Calculated properties

ReSTe (space group F-43m) / DFT-PBEsol (remark: doubtful: the gap is so narrow that the bands may be crossed or inverted) / theoretical E_gap: 0.1 eV
MgSc2Al, (110) film, about 7 Å thick, with Cd for the outermost Mg / DFT-PBE / theoretical E_gap: 0.0 eV
Al2AsP (space group P3m1), (11-20) facet, 7.8 Å film / DFT-PBEsol / theoretical E_gap: 1.7 eV
SnGe2Se3 (space group Cm), (010) surface, 8.0 Å film / GLLB-SC / theoretical E_gap: 1.4 eV
BiSbSeTe2 (space group R3m), 2D form, 1 layer / PBE0@PBE / theoretical E_gap: 1.6 eV
Ge5SSe2Te2 (space group Cm) / GLLB-SC / theoretical E_gap: 0.5 eV
InN2Y (space group I41/amd), (001) facet, 7.0 Å film / rVV10 / theoretical E_gap: 0.0 eV
lanthanum lutetium oxide (space group P21/m), (100) facet, 11.9 Å film / DFT-PBEsol / theoretical E_gap: 3.3 eV [observed: LaLuO3 (Pnma): optical gap = 5.6 eV (at an unstated temperature, on a single crystal)]
AlNbO4 (space group Cmc21) / DFT (LDA) / theoretical E_gap: 3.0 eV
rock-salt SnTe (space group Fm-3m) / DFT-HSE06 / theoretical E_gap: 0.2 eV [observed: band gap = 0.18 eV (rock salt)]
AlBN2 (space group R3m) / HSE03 / theoretical E_gap: 3.9 eV
Cd2SSe (space group P3m1), (11-20) facet, 6.3 Å film / HSE06@PBE / theoretical E_gap: 2.7 eV
Pt8GeSi7 (space group Pm) / LDA (VWN) / theoretical E_gap: 0.0 eV
HfO2, (101) film, about 9 Å thick / TPSS / theoretical E_gap: 4.4 eV
AlCdCrS4 (space group Imma) / r2SCAN+rVV10 / theoretical E_gap: 1.7 eV
Al3As3In2P2 (space group R3m), (11-20) facet, 8.2 Å film / DFT-PBE / theoretical E_gap: 1.3 eV
GeO3Ti (space group R-3), 2D form, 1 layer / LDA+U / theoretical E_gap: 2.1 eV
EuGe2Si2Sr (space group Imm2) / DFT-r2SCAN / theoretical E_gap: 0.0 eV
S2TiV (space group Pmc21), (010) facet, 17.4 Å film / DFT-PBEsol / theoretical E_gap: 0.0 eV
Pb2SSe (space group Pmn21) / HSEsol / theoretical E_gap: 0.6 eV [observed: PbS0.5Se0.5 (alloy, Fm-3m): band gap = 0.33 eV (300 K)]
GaAlNP (space group P3m1), (11-20) surface, 6.9 Å film / RPBE / theoretical E_gap: 1.6 eV
Ba3ZnP2S (space group P4/mmm) / HSE06@PBE / theoretical E_gap: 1.0 eV
ScYO3 (space group C2/m), (100) surface, 11.6 Å film / DFT-PBEsol / theoretical E_gap: 3.7 eV [observed: ScYO3 (amorphous): band gap = 6.0 eV (film)]
C5HfTa2V2 (space group Immm), (010) facet, 6.6 Å film / DFT-r2SCAN / theoretical E_gap: 0.0 eV
MgO2Zn (space group Cm), (010) facet, 4.9 Å film / DFT (LDA) / theoretical E_gap: 2.1 eV [observed: Mg0.5Zn0.5O (alloy): band gap = 4.5 eV (film, metastable solid solution)]
Ca4P2O (space group I4/mmm), (100) surface, 8.9 Å film / DFT-HSE06 / theoretical E_gap: 1.3 eV
Al4CuRu (space group P4/mmm), (101) facet, 13.4 Å film / DFT-PBE / theoretical E_gap: 0.0 eV
GeSn3Te4 (space group Pm-3m) / PW91 / theoretical E_gap: 0.0 eV
Al4Sb2AsBi (space group I-42m) / HSE06@PBE / theoretical E_gap: 1.3 eV
nickel disilicide, (111) thin film, about 9 Å thick, with V for the outermost Si / DFT-PBE / theoretical E_gap: 0.0 eV
CuAu-ordered AsGa2Sb / DFT-r2SCAN / theoretical E_gap: 0.3 eV [observed: GaAs0.5Sb0.5 (alloy, F-43m): band gap = 0.81 eV]
Fe2MnNi (space group P4/mmm) / DFT (LDA) (remark: doubtful) / theoretical E_gap: 0.0 eV